compound; symmetry; case; method; remark; result; measured
Cs2KMnF6; Fm-3m; -; PBE+U; -; "polycrystalline shear modulus G 15.1 GPa; Young's modulus (isotropic average) 39.0 GPa; ν_iso 0.288"; -
hexagonal Hf5Sn3; P6_3/mcm; -; PET-MAD (a learned potential that was trained on r2SCAN), at its own relaxed structure and not DFT's; -; mean atomic volume 21.8 Å3/atom; volume = 22.19 Å³/atom (diffraction)
delafossite copper(I) chromite; -; -; HSE06; without LO-TO splitting; highest Γ-point phonon frequency 714 cm⁻¹; highest zone-centre phonon = 703 cm⁻¹ (3-layer polytype, powder, Raman)
wurtzite MgTe; P63mc; on the r2SCAN+rVV10 structure; LC-ωPBE; -; computed smallest valence-to-conduction band separation at the same k-point 7.91 eV; band gap = 3.49 eV (β, wurtzite, direct)
perovskite europium manganite; -; -; BLYP; -; bulk modulus 148 GPa; bulk modulus = 185 GPa (orthorhombic distorted perovskite, powder, 298 K, Birch-Murnaghan fit, synchrotron high-pressure XRD)
rutile-type manganous fluoride; -; -; GGA-PBEsol; -; mean atomic volume 12.8 Å3/atom; volume = 13.10 Å³/atom (diffraction)
orthorhombic YNiAl2; Cmcm; -; revTPSS; -; mean atomic volume 17.4 Å3/atom; -
orthorhombic copper metagermanate; -; on the r2SCAN+rVV10 structure; r2SCAN+rVV10 with independent particles and r2SCAN+rVV10's gap; at long wavelengths; "real part of the refractive index 2.06; birefringence 0.223"; -
orthorhombic La4Ni3O10 (La-4310); Cmce; -; PBE0; -; magnetization M 0.24 Bohr magnetons per atom; -
monoclinic FePS3 (iron thiophosphate); C2/m; -; HSE06; -; computed band-gap energy 2.68 eV; -
tetragonal SeO2 (selenious anhydride); P4_2/mbc; -; PET-OMat (a learned potential that was trained on PBE), at its own relaxed structure and not DFT's; -; ΔHf -0.68 eV/atom; formation enthalpy = -225.4 kJ/mol, or -0.7787 eV/atom (tetragonal, 298.15 K)
CsCl-type TlBr; Pm-3m; -; r2SCAN+rVV10; -; computed band-gap energy 2.18 eV; band gap = 2.68 eV (CsCl type)